Computed values

formula	symmetry	system	method	remark	result	measured
indium gallium selenide In₅GaSe₆	-	isolated sheet, in-plane εxx = εyy = +1.5%	PBE0@PBE	-	computed smallest direct gap 2.648 eV	-
stannite Ag₂S₄SiZn	-	-	r²SCAN	-	volume per atom 21 Å³/atom	-
ordered WS₁.₂₅Se₀.₇₅	P3m1, trigonal	-	PBE+D3(BJ)	-	computed band gap 0.7 eV	-
cadmium tin oxide CdSnO₃	C2/m, monoclinic	under biaxial strain of -2.4% in the (001) plane	PBEsol	-	conduction-band effective mass 0.13 m_e	-
Na5LiSe3	P-62m	at 2 GPa	HSE06@PBE	-	computed smallest direct gap 1.789 eV	-
Hg2ZnS2Se	I-4m2	-	PET-OMAD-S (machine-learned potential)	-	volume per atom 24 Å³/atom	-
AsBrMg₂	R3m, rhombohedral	-	HSE06	-	computed band gap 0.8 eV	-
Mn-Fe-Pt compound Mn₂Fe₅Pt	Amm2, orthorhombic	-	PBEsol	-	volume per atom 12 Å³/atom	-
Y-Fe-Al compound YFe₄Al₈	I4/mmm, tetragonal	under biaxial strain of +1.6% in the (001) plane	PET-OMat-S (machine-learned potential)	-	volume per atom 15 Å³/atom	-
Al-Ni compound Al₂Ni	Immm, orthorhombic	-	r²SCAN	-	density of states within about 0.2 eV of the Fermi energy 0.259 states/eV per atom; average Fermi velocity 7.745 10⁵ m/s	-
cerium yttrium cobalt silicide CeYCo₄Si₄	C2/m, monoclinic	under biaxial strain of -2% in the (001) plane	LDA	doubtful	density of states within about 0.2 eV of the Fermi energy 0.851 states/eV per atom	-
ordered GaTe₀.₅Se₀.₅	P3̄m1, trigonal	ordered, space group P3̄m1, 15% unlike pairs	SevenNet-l3i5+D3(BJ) (machine-learned potential)	-	volume per atom 28 Å³/atom	-
layered hexagonal AlN	P6₃/mmc, hexagonal	-	PBEsol	-	total energy per atom referenced to the zinc-blende (B3) structure 69.23 meV/atom	-
tantalum titanium oxide TaTiO₄	Cmmm, orthorhombic	under biaxial strain of +1.5% in the (100) plane	WC	-	total magnetic moment per atom 0.1 μB/atom	-
tetragonal O₂Zr	-	under biaxial strain of -1% in the (001) plane	PBEsol	-	cell parameter a 3.551 Å; lattice constant c 5.199 Å; density ρ 6.242 g/cm3; mean nearest-neighbor separation 2.067 Å; shortest O–X distance (X in the first shell) 2.067 Å; longest O bond length in the first coordination shell 2.067 Å	unstrained O2Zr (P42/nmc): a = 3.599, c = 5.159 Å (powder X-ray diffraction); unstrained O2Zr (tetragonal, P42/nmc): density = 6.1 g/cm³ (high-temperature form)
α-MnTe	P6₃/mmc, hexagonal	-	PBEsol	-	total magnetic moment per atom 0.0 μB/atom	-